Mg2SSe in P3m1 by GW (G0W0 from PBE) -> calculated smallest direct gap 4.332 eV
ZrSi5C6 in P3m1 by SCAN -> calculated smallest direct gap 0.945 eV
ScTaO4 in P-1 by DFT-PBEsol -> calculated smallest direct gap 3.456 eV
w-boron nitride, +3% biaxial strain in the (0001) plane by DFT-PBE -> calculated smallest direct gap 7.789 eV; vs experiment: BN (hexagonal (layered), P63/mmc): smallest direct gap 6.42 eV (film, 300 K, photocurrent excitation spectroscopy)
SnSi4C5 in P3m1, -2% uniaxial strain along [1-100] by DFT-HSE06 -> calculated smallest direct gap 3.147 eV
NaCl-type strontium telluride, +1.6% biaxial strain in the (001) plane by GW (G0W0 from PBE) -> calculated smallest direct gap 3.538 eV; vs experiment: unstrained SrTe (Fm-3m): smallest direct gap 3.6 eV (optical spectroscopy)
AlSc2N3 in P-3m1, +3% uniaxial strain along [1-100] by GW (G0W0 from PBE) -> calculated smallest direct gap 2.860 eV
ZnHg2S2Se in P3m1 by DFT-HSE06 -> calculated smallest direct gap 0.444 eV
half-Heusler titanium cobalt antimonide, at 6 GPa by B3LYP -> calculated smallest direct gap 3.012 eV
TiSnS4 in P3m1, -2% biaxial strain in the (0001) plane by GW (G0W0 from PBE) -> calculated smallest direct gap 1.528 eV
BiRb3 in Fm-3m, at 2 GPa by GW (G0W0 from PBE) -> calculated smallest direct gap 1.403 eV
NbTaO5 in Cmcm by DFT-HSE06 -> calculated smallest direct gap 2.687 eV
Si3GeO8 in R-3, +1.5% biaxial strain in the (0001) plane by HSE06@PBE -> calculated smallest direct gap 4.152 eV
Ga4AsSb3 in Cm, at 0.5 GPa by DFT-r2SCAN (remark: doubtful: the gap is so narrow that the bands may be crossed or inverted) -> calculated smallest direct gap 0.097 eV; vs experiment: GaAs0.25Sb0.75 (alloy, F-43m) at ambient pressure: band gap 0.68 eV (polycrystal, 300 K, optical)
Ta2ScAlO8 in P2, at 12 GPa by PBE0 -> calculated smallest direct gap 6.395 eV
YGa2Al3N6 in P3m1 by HSE06@PBE -> calculated smallest direct gap 3.490 eV